[PBE] Li4Y3GaSe8 in R3m: ΔEf = -1.27 eV/atom
[PBEsol] titanium hafnium oxide (TiHf2O6) in C222, sheared by +1.2% between the [100] and [010] axes: E_strain = 0.163 meV per atom, stress in shear = 0.201 GPa
[PBEsol] BiTeI, sheet: hole effective mass (harmonic mean over directions) = 0.718 m_e, average in-plane Young's modulus of the sheet = 26.06 N/m
[PBEsol] antiperovskite ZnCo3N: net spin moment = 0.57 Bohr magnetons per atom
[EAM (force field)] Al-Co compound Al3Co in Pm-3m: vL (polycrystal) = 6.522 km s⁻¹, polycrystalline transverse sound velocity = 3.468 km s⁻¹, Debye temperature (elastic) = 465.9 K
[optB88-vdW] α-GeSe: hole effective mass (harmonic mean over directions) = 0.392 m_e
[PBE] zirconium iron hydride (ZrFeH2) in Cmcm: mean density of states in a window of roughly ±0.4 eV centred on EF = 0.455 states/eV per atom, highest spin moment of any atom = 1.592 μ_B
[PBE] Zr6CN3 in R3, +0.75% strain applied along the [0001] axis: mean density of states in a window of roughly ±0.2 eV centred on EF = 0.625 states/eV per atom, E_strain = 0.702 meV per atom, stress along the uniaxial loading direction (positive for tension) = 2.176 GPa
[vdW-DF-cx] ordered W0.5Mo0.5S3 in Amm2: ΔEf = -0.47 eV/atom
[HSE06@PBE] ZB InP: calculated smallest valence-to-conduction band gap at the same k-point = 1.104 eV [observed: band gap = 1.34 eV (zinc blende, 300 K)]
[HSE06@PBE] magnesium cadmium zinc sulfide (MgCd2ZnS4) in P3m1, +0.5% isotropic strain within the (0001) plane: calculated smallest valence-to-conduction band gap at the same k-point = 2.634 eV
[LDA+U] CaPbC2O6 in R-3: lowest q = 0 optical phonon frequency ν_opt (minus sign if imaginary) = -39.53 cm^-1
[r2SCAN] anatase TiO2 in I41/amd: calculated band gap Eg = 2.49 eV [observed: band gap = 3.2 eV (anatase)]
[PBEsol] Li2TaNbO6 in R3, +1.6% biaxial strain in the (0001) plane: mean atomic volume = 10.7 Å³ per atom
[PBEsol] magnesium tin oxide (MgSnO2) in P2_1/m, -1% strain applied along the [010] axis: conduction-band effective mass = 0.63 m_e
[r2SCAN] In6As5N in P31m: ΔEf = -0.29 eV/atom
[GFN1-xTB (tight binding)] TaW2MoS8 in Pmm2, +2.4% uniaxial strain along [100], other dimensions held: mean density of states in a window of roughly ±0.4 eV centred on EF = 0.289 states/eV per atom, E_strain = 5.305 meV per atom, stress along the uniaxial loading direction (positive for tension) = 3.875 GPa
[SevenNet-l3i5 (machine-learned potential)] Nb2CN in Pmm2, +2% isotropic strain within the (100) plane: E_strain = 15.31 meV per atom, mean in-plane stress (negative in compression) = 10.53 GPa
[PBEsol] SbAlP2 in P-4m2: calculated density = 3.579 g/cm3, average distance from each atom to its closest neighbor = 2.448 Å, unit-cell edge length a = 3.965 Å, unit-cell edge length c = 6.220 Å, average nearest-neighbor distance at the 4-coordinate Sb site = 2.688 Å
[GW (G0W0@PBE)] ordered Ge0.75Si0.25O2 in P2/m, -1% isotropic strain within the (100) plane: calculated smallest valence-to-conduction band gap at the same k-point = 4.868 eV
[SevenNet-0 (machine-learned potential)] lead zirconium titanium oxide (Pb2ZrTiO6) in P4/mmm, under 9 GPa pressure: mean atomic volume = 13.1 Å³ per atom
[PBE] Hf2CN in P4/mmm, -2.4% isotropic strain within the (001) plane: mean density of states in a window of roughly ±0.2 eV centred on EF = 0.219 states/eV per atom, average electron speed at the Fermi level = 9.032 10⁵ m/s, E_strain = 30.01 meV per atom, mean in-plane stress (negative in compression) = -17.32 GPa
[r2SCAN] zinc-blende InSb: G_VRH = 22.15 GPa, Young's modulus (Voigt–Reuss–Hill average) = 56.59 GPa, elastic stiffness c11 = 62.14 GPa, elastic stiffness c12 = 32.43 GPa, elastic stiffness c44 = 28.96 GPa, polycrystalline Poisson's ratio ν (Hill average) = 0.277 [observed: shear modulus = 22.1 GPa (isotropic average of measured elastic constants), Young's modulus = 61.9 GPa (zincblende, isotropic polycrystal average), C11 = 67.2 GPa (zincblende, 298 K), C12 = 35.31 GPa, C44 = 30.2 GPa (single crystal, 300 K), Poisson's ratio = 0.298 (isotropic average of measured elastic constants)]
[r2SCAN] barium scandium niobium oxide (Ba2ScNbO6) in P4/mmm, +1% strain applied along the [110] axis: mean atomic volume = 14.1 Å³ per atom